Computed values

Task: estimate the r²SCAN, quasi-harmonic to first order result for andalusite (Al2SiO5).
Answer: α_c (300 K, r²SCAN) 0.4 ×10⁻⁶ K⁻¹
When it is measured, the linear thermal expansion coefficient is 2.8 10⁻⁶/K (along c, 300 to 1273 K, powder XRD).

Q: What does r²SCAN, quasi-harmonic to first order give for thorium nitride fluoride (ThNF) (space group R-3m)?
A: The α_c (300 K, r²SCAN) is 14.0 ×10⁻⁶ K⁻¹.

Q: What does r²SCAN, quasi-harmonic to first order give for TbB3O6 (space group C2/c)?
A: The α_c (300 K, r²SCAN) is 12.8 ×10⁻⁶ K⁻¹.

Task: estimate the r²SCAN, quasi-harmonic to first order result for orthorhombic lanthanum tantalate.
Answer: α_c (300 K, r²SCAN) 1.8 ×10⁻⁶ K⁻¹
In the lab, LaTaO4 (layered perovskite) shows a linear thermal expansion coefficient of 5.33 10⁻⁶/K (dilatometry).

Task: estimate the r²SCAN, quasi-harmonic to first order result for Ti3B4N (space group R-3m).
Answer: α_c (300 K, r²SCAN) 7.1 ×10⁻⁶ K⁻¹

Task: estimate the r²SCAN, quasi-harmonic to first order result for Si2C5 (space group Pna21).
Answer: α_c (300 K, r²SCAN) 6.9 ×10⁻⁶ K⁻¹

Task: estimate the r²SCAN, quasi-harmonic to first order result for AlNbO3 (space group P-6m2).
Answer: α_c (300 K, r²SCAN) 9.8 ×10⁻⁶ K⁻¹

Task: estimate the r²SCAN, quasi-harmonic to first order result for terbium niobate (TbNbO4) (space group P2/c).
Answer: α_c (300 K, r²SCAN) 4.1 ×10⁻⁶ K⁻¹

Q: What does r²SCAN, quasi-harmonic to first order give for AuGe2 (space group Pbca)?
A: The α_c (300 K, r²SCAN) is 8.9 ×10⁻⁶ K⁻¹.

Q: What does r²SCAN, quasi-harmonic to first order give for BeGa2O4 (space group I-42d)?
A: The α_c (300 K, r²SCAN) is 3.2 ×10⁻⁶ K⁻¹.